Computed values

At the HSE level, a neutral Ta-on-Nb antisite (site 4 of 5) in TaNb14Rh [P4/mmm] (32-atom cell, from the pure elements) (remark: doubtful: it includes the strain energy of another functional's geometry) shows a defect formation enthalpy ΔH_f of 0.10 eV.
According to HISS, the (110) tetragonal ScSbSe surface [P4/nmm, #129] (13.4 Å thick film) has a calculated E_g of 0.00 eV.
At the GGA-PBEsol level, tetragonal OsIn₃ [P4₂/mnm, #136] shows a volume of 22.2 Å³ per atom.
According to GGA-PBEsol, palmierite-type Sr₃V₂O₈ has a volume of 13.8 Å³ per atom. Experiment gives it a volume of 14.10 Å³/atom (diffraction).
According to HSE, the (110) surface of La2YNi [Pnma] (8.6 Å film) has a calculated E_g of 0.00 eV.
According to r²SCAN, the Te_As defect (site 1 of 2) in orthorhombic Ga₂Al₂PAs₃ [Pmm2, #25] (sublattice concentration 1/12) has an a-axis lattice constant of 4.005 Å, a b-axis length of 7.982 Å, a c of 5.644 Å, a mean dopant–neighbour distance over the 4 closest atoms of 2.697 Å and a relative change in volume per atom of 1.642 %.
According to r²SCAN, monoclinic Sc₃Hf₂N₄ [C2/m, #12] has a density of states within about 0.2 eV of the Fermi energy of 0.306 states/eV per atom.
At the r²SCAN level, tetragonal TiMoN [P4/nmm, #129] shows a density of states within about 0.4 eV of the Fermi energy of 0.530 states/eV per atom, a G_H of 135.3 GPa, a polycrystalline Young's modulus (Hill) of 346.0 GPa, a C11 of 454.8 GPa, a C12 of 108.9 GPa and a C13 of 184.3 GPa.
According to rVV10, the neutral Hfᵢ defect in trigonal Hf₄ZrS₉Se [P3m1, #156] (60-site supercell) has a calculated maximum gap around the Fermi energy of 0.226 eV and a calculated electronic gap between occupied and empty levels of 0.000 eV.
At the HISS+SOC level, a (11-20) film of Sr2LaTe3 (about 9 Å thick ({110} on the underlying cubic axes)) (remark: doubtful: this k-mesh is coarse for a metal) shows an E_vac − E_F of 2.69 eV.
According to MACE-MPA-0 (machine-learned potential), hexagonal Pd₅AgSn₃ [P6₃/mcm, #193] has a formation energy per atom of -0.45 eV atom⁻¹.
At the r²SCAN level, monoclinic BaTeI [C2/m, #12] shows an a-axis lattice constant of 8.320 Å, a b-axis length of 16.31 Å and a c of 4.911 Å.
According to LDA, the Cl_Te defect in cubic HgTe [F4̄3m, #216] (sublattice concentration 1/16) has a calculated electronic gap between occupied and empty levels of 0.000 eV.
At the rVV10 level, Cu2MoSe4 [I-42m] shows a lowest zone-center optical phonon frequency (negative if imaginary) of 72.09 1/cm.
At the GGA-PBEsol level, the Ta_Ca defect in tetragonal CaMgSn₆ [P4/mmm, #123] (sublattice concentration 1/4) shows a substitution energy of 2.91 eV.
According to r²SCAN, a (101̄0)-oriented film of Hf₂ZnC (~8 Å thick, indexed on the ordered crystal's axes) has an E_vac − E_F of 3.82 eV.
According to r²SCAN, the Ag_Ir defect in monoclinic Ca₂La₂Ir [P2/m, #10] (sublattice concentration 1/6) has a substitution energy of 2.04 eV.
According to SevenNet-0 (machine-learned potential), a neutral Pt vacancy in ScPtPdZn [I-4m2] (32-atom cell, from the pure elements) has a defect formation enthalpy ΔH_f of 2.25 eV.
At the HSE03 level, the (110) tetragonal Ag₃Cu surface [P4/mmm, #123] (8.0 Å thick film) (remark: doubtful) shows a density of states within about 0.2 eV of the Fermi energy of 0.316 states/eV per atom.
At the r²SCAN level, a neutral Mn interstitial in RaMnTeO6 [P312] (27-atom cell) shows a total spin moment m_s of the cell of 16 Bohr magnetons and a highest spin magnetic moment among all atomic sites of 4.283 Bohr magnetons.
At the HSE level, the (110) cubic K₂LaO₆At surface [Fm3̄m, #225] (6.1 Å thick film) shows a calculated E_g (direct) of 2.782 eV.
According to LDA, hexagonal Ca₃Mg₄ [P6₃/m, #176] has a density of states within about 0.4 eV of the Fermi energy of 0.830 states/eV per atom.
According to MS0, the Au_Rh defect (site 1 of 3) in orthorhombic La₂Rh₅B₄ [Fmmm, #69] (sublattice concentration 1/15) (remark: doubtful: it includes the strain energy of another functional's geometry) has a substitution energy of 1.72 eV.
At the GGA-PBEsol level, orthorhombic MgHgSe₂ [Pmn2₁, #31] shows a volume of 27.5 Å³ per atom.
At the GGA-PBEsol level, Ba substituting for Cs (8-fold site) in Cs2Te3 [Cmc21] (8.33% Ba) shows a calculated electronic gap between occupied and empty levels of 0.000 eV.
At the GGA-PBEsol level, the neutral v_N defect in tetragonal Sr₂PtAuN [P4/mmm, #123] (30-site supercell) shows a density of states within about 0.4 eV of the Fermi energy of 0.466 states/eV per atom.
At the r²SCAN level, the neutral v_Co defect (6-fold site) in monoclinic Hf₂Co₃Si₄ [P2₁/c, #14] (pure-element reservoirs, 36-atom supercell) shows a defect formation enthalpy ΔH_f of 1.89 eV.
At the GGA-PBEsol level, trigonal SrLa₂ [P3̄m1, #164] shows a C13 of 6.96 GPa, a C33 of 44.47 GPa, a C44 of 8.33 GPa, a Hill-averaged Poisson ratio of 0.280, a longitudinal sound velocity v_l (polycrystalline) of 2.612 km/s and an isotropic aggregate V_S of 1.443 km/s.
According to PBEsol+DMFT, hexagonal W₂MoCrN₄ [P6̄2m, #189] has a maximum PM-phase persistent d-shell moment of 0.714 Bohr magnetons, a highest instantaneous on-site magnetic moment of the d electrons of 2.035 Bohr magnetons and a m*/m_band of 1.353.
At the GGA-PBEsol level, triclinic BaSr₃Cu₄O₆ [P1, #1] shows an energy relative to the composition-weighted average of Ba₂Cu₂O₃ and Sr₂Cu₂O₃ in their C2/m forms of 4.062 meV/atom.
At the HSE level, the neutral v_Rh defect (4-fold site) in tetragonal Sr₂Rh₃AgSb₄ [P4̄m2, #115] (30-site supercell) shows a density of states within about 0.4 eV of the Fermi energy of 0.401 states/eV per atom.
According to r2SCAN+rVV10, monoclinic Mo₂Sn₂Se₅S₃ [Pm, #6] has a mean separation ⟨d⟩ between sulfur and its 2 closest neighbors of 2.430 Å and a mean separation ⟨d⟩ between selenium and its 2 closest neighbors of 2.626 Å.